Simulation summary

Formula & Symmetry & System & Theory & Remark & Result & experiment \\
\hline
In2GaAs3 & #156 & +4.5% biaxial strain in the (0001) plane, other dimensions held & PBEsol & - & total energy per atom referenced to zero strain 41.54 meV/atom; average in-plane normal stress (+ tensile, − compressive) 5.064 GPa & - \\
Pb2TeSeO6 & Pm & on the lattice of Ba2TeSeO6 & PBEsol & - & CBM effective mass 0.50 m_e & - \\
InScGaAlO6 & #146 & - & PBEsol & - & CBM effective mass 0.34 m_e & - \\
cubic LaAlO3 & Pm-3m & - & r2SCAN & doubtful & hole effective mass mh* harmonically averaged over directions 0.914 m_e & - \\
In2GaTe2Se & #156 & -1.5% biaxial strain in the (0001) plane & PBEsol & - & strain perpendicular to the (0001) plane 1.845 % & - \\
trigonal Se & P3221 & -2.25% uniaxial strain along [11-20] & r2SCAN+rVV10 & doubtful: it relaxed to a cell whose proportions differ from the given one's by over 8% & lowest optical-branch frequency at the BZ center (negative for an imaginary mode) 110.7 cm⁻¹ & - \\
zincblende Si0.5Ge0.5 & #216 & -2% uniaxial strain along [111] & PET-OMAD-S (machine-learned potential) & without LO-TO splitting & highest-frequency Γ mode without LO–TO splitting 411 cm⁻¹ & Si0.5Ge0.5 (diamond-type random alloy, Fd-3m): highest zone-centre phonon 490 cm⁻¹ (film, 300 K, Raman scattering) \\
FeNi3B2 & #42 & -0.75% biaxial strain in the (100) plane & PBE & - & magnetization M 0.33 μB/atom & - \\
Li2CaV2O7 & #63 & - & PBE+U & - & a-axis lattice constant 17.58 Å; lattice constant b 5.335 Å; c-axis length 5.341 Å & - \\
rhombohedral GeTe & - & - & PET-OMat-S (machine-learned potential) & - & elastic stiffness constant C44 23.72 GPa; isotropic Poisson ratio (VRH) 0.228; speed of sound (longitudinal, polycrystalline) 3.071 km/s; transverse sound velocity vt of the polycrystalline aggregate 1.822 km/s; Debye temperature ΘD from the average sound velocity 197.0 K & Poisson's ratio 0.27 (resonant ultrasound spectroscopy at room temperature), longitudinal speed of sound 3437 m/s, transverse speed of sound 1.8 km/s (polycrystal, resonant ultrasound spectroscopy), Debye temperature 166 K (calorimetric, low-temperature limit) \\
hcp Ag & #194 & - & PBE & - & lowest optical-branch frequency at the BZ center (negative for an imaginary mode) 65.30 cm⁻¹ & - \\
W5Mo & Cmmm & - & PBE & - & mean atomic volume 16.1 Å3/atom & - \\
NaMn5F12 & #65 & - & PBE+U & - & maximum spin magnetic moment on a single atom 4.670 μB & - \\
HfPtS4 & #10 & +2% biaxial strain in the (100) plane, other dimensions held & PBE0@PBE & - & calculated smallest direct gap 2.527 eV & - \\
Rb4TiPtH12 & #164 & - & PET-MAD-S 1.6+D3(BJ) (machine-learned potential) & - & formation enthalpy -0.25 eV per atom & - \\
NiW & #123 & - & LDA & - & mean atomic volume 12.7 Å3/atom & - \\
LiAsNF & #160 & - & r2SCAN & - & calculated smallest direct gap 2.782 eV & - \\
wurtzite ZnSe & - & +1% biaxial strain in the (0001) plane & HSE06@PBE & - & calculated bandgap energy 2.40 eV & unstrained ZnSe (wurtzite, P63mc): band gap 2.8 eV (0 K, direct) \\
Pd & Fm-3m & -2% biaxial strain in the (001) plane & r2SCAN & - & calculated bandgap energy 0.00 eV & unstrained Pd (Fm-3m): band gap 0 eV (a metal, no gap) \\
LaCoPtSi2 & #119 & - & PBEsol & - & ρ 8.894 g/cm³; average distance from each atom to its closest neighbor 2.545 Å; a-axis lattice constant 4.085 Å; c-axis length 10.05 Å; Pt-site bond length averaged over the 4 nearest neighbours 2.392 Å & - \\
SnSi2O6 & #5 & at 4 GPa & AM05 & - & calculated smallest direct gap 3.472 eV & - \\
YScInN3 & I4mm & -2% biaxial strain in the (100) plane & PBEsol & - & lowest optical-branch frequency at the BZ center (negative for an imaginary mode) 86.22 cm⁻¹ & - \\
InGaPAs & R3m & -0.5% biaxial strain in the (0001) plane & PBE & - & lowest optical-branch frequency at the BZ center (negative for an imaginary mode) 55.87 cm⁻¹ & - \\
cubic BP & - & -3% uniaxial strain along [111] & PBEsol & without LO-TO splitting & highest-frequency Γ mode without LO–TO splitting 851 cm⁻¹ & unstrained BP (zinc blende, F-43m): highest zone-centre phonon 794 cm⁻¹ (300 K, Raman scattering) \\
YSc4InN6 & #8 & +2% biaxial strain in the (100) plane & PBEsol & - & mean atomic volume 12.3 Å3/atom & - \\
ZnTe & #186 & - & PBEsol & - & hole effective mass mh* harmonically averaged over directions 0.202 m_e & ZnTe (phase not stated): hole mass 0.6 m_e (300 K, zincblende and wurtzite not distinguished) \\
HgBa2CoO4 & P4/mmm & - & SevenNet-l3i5 (machine-learned potential) & doubtful: it relaxed to a cell whose proportions differ from the given one's by over 8% & lowest optical-branch frequency at the BZ center (negative for an imaginary mode) 53.75 cm⁻¹ & - \\
MgO & #225 & - & r2SCAN+D3(BJ) & - & ρ 3.680 g/cm³; average distance from each atom to its closest neighbor 2.087 Å; a-axis lattice constant 4.175 Å; Mg-site bond length averaged over the 2 nearest neighbours 2.087 Å & density 3.6 g/cm³ (periclase, specific gravity), a = 4.216 Å \\
ordered Ge0.5Si0.5O2 & #5 & - & PBE & - & mean atomic volume 15.9 Å3/atom & - \\
MgHfInC & P-6m2 & - & r2SCAN & - & average DOS within approximately ±0.2 eV of the Fermi level 0.267 states/eV per atom & - \\
NiAs-type BaO & - & - & PBE & doubtful & static dielectric constant 30.9 & BaO (rocksalt, Fm-3m): static permittivity 34 \\
YIn3N4 & #221 & - & PBE & - & mean atomic volume 13.6 Å3/atom & - \\